With spline MEAM (force field), we obtain for omega-titanium (-0.5% strain applied along the [11-20] axis) (remark: without LO-TO splitting) an ω_max(Γ) of 213 cm⁻¹.
Calculations on ReO3-type tungstic oxide (-3% (110) biaxial strain, out-of-plane dimension fixed) with PET-OMAD-S (machine-learned potential) yield a lowest ω_opt(Γ) (< 0 if imaginary) of -197.9 cm⁻¹.
With DFT (PBE), we obtain for monoclinic AlCuO12Sb4 in P2/m a ⟨d⟩ from the Cu site to its 6 NNs of 2.211 Å.
With DFT (PBEsol), we obtain for TiTaO4 in P-4m2 (at 4.5 GPa) a net spin moment of 0.15 μB/atom.
With DFT (PBE), we obtain for orthorhombic ordered Hf0.5Zr0.5O2 in Pban (remark: doubtful) a hole effective mass m_h* harmonically averaged over directions of 1.823 m0.
Calculations on rhombohedral CrFeO3 in R-3 (+2.4% strain applied along the [0001] axis) with DFT (PBE) yield an atomic volume of 10.1 Å3/atom.
With DFT (PBEsol), we obtain for CrVO4-type PVO4 in Cmcm (-2.25% biaxial strain in the (001) plane, other dimensions held) a net spin moment of 0.33 μB/atom.
Calculations on orthorhombic CHfN2Ti2 in Immm ((100)-plane biaxial strain: -1.6%) with PET-OMat-S (machine-learned potential) yield a total energy per atom referenced to zero strain of 8.821 meV/atom and a direction-averaged in-plane stress σ_ip (positive for tension) of -8.475 GPa.
Calculations on Sc7AlN8 in C2/m (+2.4% uniaxial strain along [100]) with DFT (PBEsol) yield an atomic volume of 11.0 Å3/atom.
Calculations on Nb2CN in P4/mmm (+1.5% shear strain between [001] and [110]) with DFT (r2SCAN) yield a nearest-neighbor distance averaged over all atoms of 2.222 Å, a minimum first-shell distance around N of 2.222 Å and a longest N bond length in the first coordination shell of 2.224 Å.
With rev-vdW-DF2, we obtain for tetragonal Ge2Ni11Se4 in P4mm ((001)-plane biaxial strain: -2.4%) a perpendicular strain ε_⊥ along the (001) normal of 2.323 %.
Calculations on Hf5CuSn3 in P63/mcm (-1% biaxial strain in the (0001) plane) with DFT (PBEsol) yield a unit-cell parameter a of 8.400 Å, a length of lattice vector c of 5.782 Å, a crystal density of 12.33 g/cm³, a nearest-neighbor distance averaged over all atoms of 2.774 Å, a minimum first-shell distance around Sn of 2.876 Å and a longest Sn bond length in the first coordination shell of 3.560 Å. As measured, unstrained Hf5CuSn3 (P63/mcm) has a = 8.51 Å (X-ray powder diffraction).
With MACE-MPA-0 (machine-learned potential), we obtain for monoclinic Mg4O7Zn3 in C2/m (C2/m ordered phase, 52% dissimilar pairs) a shear modulus (VRH average) of 88.00 GPa, a Young's modulus (Voigt–Reuss–Hill average) of 223.3 GPa and an energy relative to the ordered Cm structure of -2.760 meV/atom.
With DFT (r2SCAN), we obtain for rhombohedral CSiW2 in R-3m (external pressure of 3 GPa) a calculated band gap E_g of 0.00 eV.
Calculations on cubic ordered CsI0.5Br0.5 in Fm-3m ((001)-plane biaxial strain: -0.8%) with DFT (PBEsol) yield a total energy per atom referenced to zero strain of 0.568 meV/atom and a direction-averaged in-plane stress σ_ip (positive for tension) of -0.247 GPa.
With DFT (PBE), we obtain for orthorhombic As3Ga3In2N2 in Imm2 (+0.5% strain applied along the [100] axis) a calculated band gap E_g of 0.00 eV.
With DFT (r2SCAN), we obtain for rhombohedral ordered CdGa0.5In1.5O4 in R-3m a crystal density of 6.811 g/cm³, a nearest-neighbor distance averaged over all atoms of 2.102 Å, a unit-cell parameter a of 6.470 Å, a length of lattice vector c of 15.47 Å and a ⟨d⟩ from the Cd site to its 4 NNs of 2.200 Å.
With DFT (PBEsol), we obtain for Zr4Si3Ge in P2/m a DOS within ~0.2 eV of E_F of 0.404 states/eV per atom.
With DFT (PBEsol), we obtain for monoclinic Ge2N4Si in P21/m a hole effective mass m_h* harmonically averaged over directions of 1.357 m0.
With DFT-LDA, we obtain for rhombohedral CoRh in R-3m (remark: not the ground state) a DOS within ~0.4 eV of E_F of 1.566 states/eV per atom, a spin polarization near E_F of -4.61 % and a largest local magnetic moment (spin contribution) of 1.229 μB.
Calculations on tetragonal Fe2NiPd in P4/mmm with vdW-DF-C09 yield a net spin moment of 1.62 μB/atom.
Calculations on hexagonal AsC2ClCo4 in P-6m2 with DFT (PBEsol) yield a formation enthalpy of 0.08 eV per atom.
With DFT (PBE), we obtain for zinc telluride ((001)-plane biaxial strain: -0.75%) an atomic volume of 29.3 Å3/atom. Experiment gives unstrained ZnTe (F-43m) a volume of 28.08 Å³/atom (diffraction).
With DFT (r2SCAN), we obtain for CoFe in R-3m a DOS within ~0.2 eV of E_F of 0.762 states/eV per atom, an avg. Fermi velocity v_F of 3.570 10⁵ m/s, a spin polarization near E_F of -67.05 % and a largest local magnetic moment (spin contribution) of 2.769 μB. Experimentally, CoFe (ordered CsCl type, Pm-3m) has an ordered moment of 3.05 μB (for Fe, approximate).
Calculations on orthorhombic Be3O4Zn in Amm2 (+1.5% strain applied along the [010] axis) with MACE-MPA-0 (machine-learned potential) yield a total energy per atom referenced to zero strain of 1.305 meV/atom and a tension-positive uniaxial stress of 3.239 GPa.
Calculations on trigonal AsO6PbSb in P-31c with DFT-LDA yield an atomic volume of 13.3 Å3/atom.
With DFT (PBEsol), we obtain for a sheet of Pt2SSe3 (remark: doubtful) an electron effective mass of 0.35 m0.
Calculations on tetragonal Fe2Ni3 in I4/mmm with PET-OMat-S (machine-learned potential) (remark: without LO-TO splitting) yield an ω_max(Γ) of 243 cm⁻¹.
Calculations on orthorhombic AsClFe in Pmn21 (external pressure of 7.5 GPa) with DFT (PBE) yield a lowest ω_opt(Γ) (< 0 if imaginary) of 137.0 cm⁻¹.
With GW (G₀W₀@PBE), we obtain for cubic In3NaP4Sr in P-43m a calculated direct band gap of 0.738 eV.
With CHGNet 0.3.0+D3(BJ) (machine-learned potential), we obtain for trigonal ordered AlTe0.25Se0.5S0.25 in P3m1 ((0001)-plane biaxial strain: -0.75%) a total energy per atom referenced to zero strain of 0.749 meV/atom and a direction-averaged in-plane stress σ_ip (positive for tension) of -0.637 GPa.
With DFT (r2SCAN), we obtain for monoclinic NbSe2SnTe2 in P2/m ((001)-plane biaxial strain: -3%) a DOS within ~0.2 eV of E_F of 0.387 states/eV per atom.